| Formula | Symmetry | Method | Remark | Result | measured |
|---|---|---|---|---|---|
| brannerite-type CuV2O6 | No. 12 | r2SCAN+U+rVV10 | - | calculated smallest direct gap 1.21 eV | - |
| Na3Gd3Mg2S8 | No. 5 | PBE | - | calculated smallest direct gap 1.79 eV | - |
| Cs3TlF6 | Fm-3m | HSE06 | - | calculated smallest direct gap 6.06 eV | - |
| LiNdO2 | No. 59 | HSE06 | 4f levels left out | calculated smallest direct gap 3.90 eV | - |
| Zn2FeO3 | No. 36 | HSE06 | - | calculated smallest direct gap 0.75 eV; mass density 5.34 g/cm³ | - |
| Lu2O2S | Pnma | HSE06 | - | calculated smallest direct gap 3.90 eV | Lu2O2S (P-3m1): band gap 4.48 eV (powder, diffuse reflectance) |
| K2PtCl6-type K2SiH6 | - | HSE06 | - | calculated smallest direct gap 3.57 eV | - |
| PbCdOCl2 | No. 11 | HSE06 | - | calculated smallest direct gap 3.96 eV | - |
| Zn3MnO4 | No. 156 | r2SCAN+U+rVV10 | - | calculated smallest direct gap 0.26 eV | - |
| Tl3InCl6 | No. 12 | HSEsol | - | calculated smallest direct gap 3.89 eV; mass density 5.13 g/cm³; E_compound − E_competing phases 19 meV/atom | - |
| LiSi2BN4 | No. 7 | PBE | - | calculated smallest direct gap 4.61 eV | - |
| K2PtI5 | No. 83 | HSE06 | - | calculated smallest direct gap 0.64 eV | - |